First-principles data

PtRuScY (P4mm, No. 99) was studied in DFT-r2SCAN, where its volume equals 18.6 A^3/atom.
Ni8Sb (I4/mmm, No. 139) was studied in DFT-r2SCAN, where its volume equals 11.4 A^3/atom.
Within DFT-r2SCAN, Ca3AgAu (Pm) is found to have a volume of 30.1 A^3/atom.
LiYPtGe (F-43m) was studied in DFT-r2SCAN, where its volume equals 17.2 A^3/atom.
Fe2RuSi (P4mm) was studied in DFT-r2SCAN, where its volume equals 11.9 A^3/atom.
Within DFT-r2SCAN, Mn4La3Si4 (I-43m, No. 217) is found to have a volume of 20.6 A^3/atom.
Al2RhCoFe2Ti2 (P-4m2, No. 115) was studied in DFT-r2SCAN, where its volume equals 12.5 A^3/atom.
Pd2HfSc (P4/mmm, No. 123) was studied in DFT-r2SCAN, where its volume equals 18.0 A^3/atom.
BiDyRb2Se4 (P2/m, No. 10) was studied in r²SCAN+rVV10, where its volume equals 30.8 A^3/atom.
Within r²SCAN+U, Cu2NiMn3P6O24 (P1, No. 1) is found to have a volume of 11.4 A^3/atom.
Within r²SCAN+rVV10, BiLi4Rb2Sb (Pmm2, No. 25) is found to have a volume of 29.8 A^3/atom.
Within r²SCAN+rVV10, TlRb3Te2 (Ibam, No. 72) is found to have a volume of 43.0 A^3/atom.
Within DFT-r2SCAN, Zn6PtRhSr2 (Fm-3m, No. 225) is found to have a volume of 22.2 A^3/atom.
AuAg5Sr6 (Cmmm, No. 65) was studied in DFT-r2SCAN, where its volume equals 29.2 A^3/atom.
BiTeO3I (P21/c, No. 14) was studied in r²SCAN+rVV10, where its volume equals 20.8 A^3/atom. Experimentally, BiTeO3I (P4/nmm) has a volume of 19.68 Å³/atom (293 K, diffraction).
BiAg3F7 (Cm, No. 8) was studied in DFT-r2SCAN, where its volume equals 15.7 A^3/atom.
FeNaAs2O7 (C2, No. 5) was studied in r²SCAN+U, where its volume equals 12.3 A^3/atom.
Li2CoO3 (C2/m) was studied in r²SCAN+U, where its volume equals 8.0 A^3/atom.
Within DFT-r2SCAN, PdRh3La2Sb4 (P-4m2, No. 115) is found to have a volume of 22.1 A^3/atom.
Within DFT-r2SCAN, In3La10Te3 (P-62m, No. 189) is found to have a volume of 33.8 A^3/atom.
BaZnSiS4 (Fdd2) was studied in r²SCAN+rVV10, where its volume equals 24.5 A^3/atom.
CdCoLa4 (F-43m, No. 216) was studied in DFT-r2SCAN, where its volume equals 29.0 A^3/atom.
Within r²SCAN+rVV10, ZnCsSbTe3 (Cmcm, No. 63) is found to have a volume of 35.2 A^3/atom.
HgAg6F8 (R-3, No. 148) was studied in DFT-r2SCAN, where its volume equals 14.7 A^3/atom.